Calculated properties

rhombohedral NaGaTe2 (R-3m)
functional: PBEsol
atomic volume: 26.9 A^3/atom

RuPd3Co2Si3 (Amm2)
functional: BEEF-vdW
remark: doubtful
atomic volume: 13.4 A^3/atom

TaNb3As2P2 (C2), +4.5% biaxial strain in the (001) plane
functional: r2SCAN
atomic volume: 17.9 A^3/atom

wurtzite mercury sulfide (P6_3mc)
functional: optB86b-vdW
atomic volume: 26.3 A^3/atom
experiment: HgS (F-43m): volume 25.05 Å³/atom (diffraction)

tetragonal Nd2MnReSn2 (P-4m2)
functional: r2SCAN
remark: doubtful
atomic volume: 24.6 A^3/atom

tetragonal In2GaAl2As5 (I-4m2)
functional: optB88-vdW
atomic volume: 26.2 A^3/atom

monoclinic C20H18 (C2), +2.4% biaxial strain parallel to (001)
functional: rVV10
atomic volume: 8.9 A^3/atom
experiment: unstrained C20H18 (C2): volume 9.16 Å³/atom (130 K, diffraction)

SiSe2 (C2221)
functional: LDA
atomic volume: 26.8 A^3/atom
experiment: SiSe2 (Ibam): volume 28.25 Å³/atom (diffraction)

A15 V3Au (Pm-3n), -1% uniaxial strain along [110]
functional: r2SCAN
atomic volume: 14.2 A^3/atom
experiment: unstrained V3Au (Pm-3m): volume 15.57 Å³/atom (diffraction)

tetragonal FeTi2Si2 (P4/mbm)
functional: r2SCAN
remark: doubtful
atomic volume: 14.0 A^3/atom

B1 aluminum nitride, -0.75% strain applied along the [001] axis
functional: CHGNet 0.3.0+D3(BJ) (machine-learned potential)
atomic volume: 8.1 A^3/atom
experiment: unstrained AlN (P63mc): volume 10.43 Å³/atom (diffraction)

Ta2W3Ti2 (R-3m)
functional: HSE06
atomic volume: 16.5 A^3/atom

KBiCl6 (R-3m)
functional: WC
atomic volume: 32.7 A^3/atom

tetragonal YPt5As (P4/mmm)
functional: PET-OMat-S (machine-learned potential)
atomic volume: 17.4 A^3/atom

SbB3N4 (Cm)
functional: GFN1-xTB (tight binding)
atomic volume: 9.3 A^3/atom

tetragonal Sc4Pt3Zn (P4/mmm), +0.8% biaxial strain parallel to (001)
functional: PET-OMat-S (machine-learned potential)
atomic volume: 18.3 A^3/atom